Calculated properties

Crystal & Symmetry & Case & expt. & Functional & Remark & Volume [Å³/atom] \\
\hline
InGaScAlO₆ & No. 8 & (001) biaxial strain, ε = -1.5% & - & DFT-PBE & - & 12.0 \\
CsLiTaNbO6 & R3m & - & - & DFT-PBEsol & - & 13.4 \\
Ag₂Li₂Ta₃NbO₁₂ & No. 146 & - & - & PET-OMat-S (machine-learned potential) & - & 11.9 \\
Sc₃Al₂InN₆ & No. 12 & (001) biaxial strain, ε = +1.5% & - & SevenNet-0 (machine-learned potential) & - & 11.1 \\
Cs₂SnBr₃I₃ & No. 42 & - & - & DFT-PBE & - & 44.5 \\
fluorite-type cobalt disilicide & - & (001) biaxial strain, ε = -1.2% & unstrained CoSi2 (Fm-3m): volume 12.87 Å³/atom (diffraction) & DFT-PBE & - & 12.7 \\
PbMn₄SeTe₄ & No. 160 & - & - & DFT (LDA) & - & 30.4 \\
RuCo₂ & No. 164 & - & - & PET-OMat-S (machine-learned potential) & not the ground state & 12.1 \\